Computed values

- B2 VRu (Pm3̄m, no. 221), +2% (001) biaxial strain, out-of-plane dimension fixed: PBE density of electronic states g(E) within roughly 0.2 eV on either side of the Fermi level 1.766 states/eV per atom, avg. Fermi velocity vF 2.745 10⁵ m/s, E_strained − E_unstrained 18.19 meV/atom, mean in-plane stress σ∥ (positive = tensile) 9.726 GPa
- TaNbP2 (P3m1): PBE (remark: doubtful) density of electronic states g(E) within roughly 0.2 eV on either side of the Fermi level 0.426 states/eV per atom
- tetragonal MgPbBi₂ (P4/mmm, no. 123): PBEsol density of electronic states g(E) within roughly 0.2 eV on either side of the Fermi level 0.498 states/eV per atom, avg. Fermi velocity vF 9.444 10⁵ m/s
- HfTaSi2 (R-3m): r2SCAN density of electronic states g(E) within roughly 0.2 eV on either side of the Fermi level 0.508 states/eV per atom, avg. Fermi velocity vF 4.868 10⁵ m/s
- orthorhombic YZnIn (Imma, no. 74), +1.5% strain applied along the [010] axis: PBE density of electronic states g(E) within roughly 0.2 eV on either side of the Fermi level 0.813 states/eV per atom, E_strained − E_unstrained 1.000 meV/atom, σ_uniaxial (tensile > 0) 1.343 GPa
- trigonal HfTe₂ (hafnium ditelluride) (P3̄m1, no. 164), -4.5% strain applied along the [11̄00] axis: r2SCAN+rVV10 density of electronic states g(E) within roughly 0.2 eV on either side of the Fermi level 0.196 states/eV per atom, avg. Fermi velocity vF 4.785 10⁵ m/s, E_strained − E_unstrained 16.33 meV/atom, σ_uniaxial (tensile > 0) -3.659 GPa
- tetragonal ordered CdTe₀.₅Se₀.₅ (P4/mmm, no. 123): revPBE density of electronic states g(E) within roughly 0.2 eV on either side of the Fermi level 0.295 states/eV per atom, avg. Fermi velocity vF 4.534 10⁵ m/s
- rhombohedral LiBiH₆ (R3̄, no. 148): r2SCAN (remark: doubtful) density of electronic states g(E) within roughly 0.2 eV on either side of the Fermi level 0.048 states/eV per atom
- L21 FeCo₂In, -1.5% (001) biaxial strain: PBEsol (remark: doubtful) density of electronic states g(E) within roughly 0.2 eV on either side of the Fermi level 0.339 states/eV per atom, spin polarization P close to the Fermi level 23.67 %
- cubic Co (cobalt) (Fm3̄m, no. 225): LDA density of electronic states g(E) within roughly 0.2 eV on either side of the Fermi level 1.233 states/eV per atom, avg. Fermi velocity vF 3.518 10⁵ m/s, spin polarization P close to the Fermi level -72.08 %, max. atomic spin moment ms 1.616 μB [measured: Co (cubic close-packed (fcc), nanocrystalline, Fm-3m): ordered moment 1.8 μB (film, 21.6 nm, for Co, 300 K, SQUID magnetometry)]
- tetragonal NbRu (P4/mmm, no. 123), [110]–[001] shear strain: +3.6%: PBE density of electronic states g(E) within roughly 0.2 eV on either side of the Fermi level 1.184 states/eV per atom, avg. Fermi velocity vF 4.494 10⁵ m/s, E_strained − E_unstrained 3.441 meV/atom, shearing stress 1.880 GPa
- monoclinic Ti₃PtGe₄ (Pm, no. 6): PBE density of electronic states g(E) within roughly 0.2 eV on either side of the Fermi level 0.525 states/eV per atom
- ZrTa2C3 (P-3m1): r2SCAN density of electronic states g(E) within roughly 0.2 eV on either side of the Fermi level 0.267 states/eV per atom
- hexagonal Ti₃Co₃GeSi₂ (P6̄2m, no. 189), +1.6% (0001) biaxial strain: optB86b-vdW density of electronic states g(E) within roughly 0.2 eV on either side of the Fermi level 0.881 states/eV per atom
- In4NPSb2 (R3m), at 1 GPa: PBE density of electronic states g(E) within roughly 0.2 eV on either side of the Fermi level 0.158 states/eV per atom
- cubic YBi (yttrium bismuthide) (Fm3̄m, no. 225), at the lattice parameters of YSb: optB86b-vdW density of electronic states g(E) within roughly 0.2 eV on either side of the Fermi level 0.150 states/eV per atom, avg. Fermi velocity vF 7.797 10⁵ m/s, isotropic shear modulus μ (Hill approximation) 36.19 GPa, VRH-averaged elastic modulus E 93.17 GPa, elastic tensor component C11 182.9 GPa, elastic tensor component C12 18.05 GPa